{"compound": "antifluorite K2Se", "system": "after r2SCAN+rVV10 structural relaxation", "method": "G0W0@r2SCAN", "theoretical bandgap energy [eV]": 4.10}
{"compound": "PbCl2-type ThS2", "space_group": "Pnma", "method": "r2SCAN", "theoretical bandgap energy [eV]": 1.42}
{"compound": "alpha-SnSe", "method": "HSE06, corrected for spin-orbit coupling", "theoretical bandgap energy [eV]": 1.13, "lab value": "band gap 0.88 eV (B29)"}
{"compound": "BiSeI", "space_group": "Pnma", "system": "after r2SCAN+rVV10 structural relaxation", "method": "CAM-B3LYP", "theoretical bandgap energy [eV]": 4.56, "lab value": "band gap 1.29 eV (powder, diffuse reflectance)"}
{"compound": "EuGa2Se4", "space_group": "Fddd", "method": "rVV10", "theoretical bandgap energy [eV]": 0.00}
{"compound": "CuCrO2", "space_group": "R-3m", "method": "RPBE", "theoretical bandgap energy [eV]": 1.35, "lab value": "band gap 3.2 eV"}
{"compound": "Ba3ThSe7", "space_group": "Imm2", "system": "after r2SCAN+rVV10 structural relaxation", "method": "an optimally tuned hybrid with spin-orbit coupling", "theoretical bandgap energy [eV]": 2.29}
{"compound": "wurtzite MgTe", "space_group": "P63mc", "method": "HSE06, corrected for spin-orbit coupling", "theoretical bandgap energy [eV]": 3.02, "lab value": "band gap 3.49 eV (β, wurtzite, direct)"}